Calculations on CsCl-type RbBr with PBE+D3(BJ) (remark: without LO-TO splitting) yield a highest zone-center phonon of 77 cm⁻¹. Measurements on RbBr (Fm-3m) find a highest zone-centre phonon of 88 cm⁻¹ (film, far-infrared transmission).